- SC16 aluminum arsenide: PBE Poisson's ratio (Hill average) 0.234, Vickers hardness (empirical estimate) 6.403 GPa, longitudinal speed of sound in a polycrystal 5.589 km/s, transverse speed of sound in a polycrystal 3.294 km/s, elastic Debye temperature 389.9 K [measured: AlAs (F-43m): Knoop hardness = 5 GPa, longitudinal speed of sound = 5.7 km/s (approximate, derived from GaAs/AlAs superlattice line frequencies with elastic model, along growth axis, Raman folded acoustic phonons), Debye temperature = 416 K (single crystal); AlAs (zincblende, F-43m): Poisson's ratio = 0.26]
- TcO₃ (technetium trioxide) (Pm-3m): r2SCAN+SOC Poisson's ratio (Hill average) 0.273, longitudinal speed of sound in a polycrystal 9.314 km/s, transverse speed of sound in a polycrystal 5.202 km/s, elastic Debye temperature 733.3 K
- diamond (carbon): PBE Poisson's ratio (Hill average) 0.073, Vickers hardness (empirical estimate) 78.27 GPa, longitudinal speed of sound in a polycrystal 17.93 km/s, transverse speed of sound in a polycrystal 12.17 km/s, elastic Debye temperature 2212 K [measured: Poisson's ratio = 0.07 (diamond, indenter), Vickers hardness = 10060 kgf/mm² (diamond, 298 K), longitudinal speed of sound = 18 km/s (diamond, 293 K), transverse speed of sound = 12.3 km/s (diamond, derived from measured elastic constants), Debye temperature = 1860 K (diamond)]
- GaB₃P₄ (P-43m): PBE+D3(BJ) Poisson's ratio (Hill average) 0.186, Vickers hardness (empirical estimate) 16.68 GPa, longitudinal speed of sound in a polycrystal 9.108 km/s, transverse speed of sound in a polycrystal 5.658 km/s, elastic Debye temperature 777.9 K
- SnNF (F-43m): r2SCAN Poisson's ratio (Hill average) 0.281, longitudinal speed of sound in a polycrystal 6.338 km/s, transverse speed of sound in a polycrystal 3.498 km/s, elastic Debye temperature 509.0 K
- Rb₂HfCl₆ (rubidium hafnium chloride) (Fm-3m), on the lattice of Cs2HfCl6: PBEsol Poisson's ratio (Hill average) 0.249, longitudinal speed of sound in a polycrystal 2.340 km/s, transverse speed of sound in a polycrystal 1.353 km/s, elastic Debye temperature 143.8 K
- cubic rubidium cadmium chloride, on the lattice of CsCdCl3: PBE Poisson's ratio (Hill average) 0.302, longitudinal speed of sound in a polycrystal 3.599 km/s, transverse speed of sound in a polycrystal 1.918 km/s, elastic Debye temperature 205.2 K
- CsCl-type RuSi (Pm-3m): r2SCAN Poisson's ratio (Hill average) 0.317, longitudinal speed of sound in a polycrystal 7.143 km/s, transverse speed of sound in a polycrystal 3.701 km/s, elastic Debye temperature 532.4 K